Calculated properties

Formula; Symmetry; Case; Method; Remark; Theoretical energy band gap [eV]; measured
Rh4CuAl5; No. 123; -; rev-vdW-DF2; -; 0.0; -
Ti3Co5Al4; Pmm2; +1.5% biaxial strain in the (010) plane; GGA-PBEsol; -; 0.0; -
Al2MoC2; P-6m2; -; HSE06 hybrid DFT; -; 0.0; -
Ca2VO4; I-42d; spins alternating (001) planes; GGA-PBEsol; -; 0.2; -
ReO3-type scandium fluoride; -; uniaxially strained by -3% along [110]; r2SCAN meta-GGA; -; 7.2; -
CdZn3GeO6; No. 160; in the CdZn3SnO6 lattice; GW (G0W0@HSE06); -; 1.5; -
LaNiO6Cl; P312; -; r2SCAN meta-GGA; not the ground state; 1.3; -
Ni6Ga2Al; C2/m; -; PBEsol+DMFT; -; 0.0; -
BaSr3O3; Imm2; +1% biaxial strain in the (001) plane; HSE06 hybrid DFT; -; 0.6; -
H2TeNF5; No. 4; -; M05; -; 5.5; -
Cs2Cu2ZrTe4; P2; C222 order with 50% unlike pairs; HSE06 hybrid DFT; -; 1.6; -
Ga4Ge4Te3S; No. 6; -; GW (G0W0@r2SCAN); -; 1.1; -
manganese aluminum boride MAB phase; -; (100) in-plane biaxial strain of +2.4%; HSE06 hybrid DFT; -; 0.0; unstrained Mn2AlB2 (Cmmm): band gap 0 eV (metallic, no gap)
IrYF6; R-3; -; LC-ωPBE; -; 10.6; -
La2FeCoO6; No. 148; -; HSEsol; -; 2.9; -
Bi4Sn3O12; I4/mmm; -; r2SCAN meta-GGA; -; 1.9; -
HfZrB; No. 11; P21/m configuration, 64% heteroatomic pairs; r2SCAN meta-GGA; -; 0.0; -
Cu2TeSe6; P-31m; on the lattice of Pd2TeSe6; HSE06 hybrid DFT; -; 0.0; -
Sn2TiS3Te3; No. 156; -; r2SCAN+rVV10; -; 0.0; -
WCu6Al5; No. 65; -; DFT-LDA; -; 0.0; -
C2H6Hg; No. 14; under 0.5 GPa; r2SCAN+rVV10; -; 4.2; -
SrRu2Pb2; No. 139; in the SrRu2Ge2 lattice; MS2; -; 0.0; -
Ta2FeIr3; Cmmm; -; AM05; -; 0.0; -
Ti2MnRh2AuGa2; P-4m2; -; HSE06 hybrid DFT; -; 0.0; -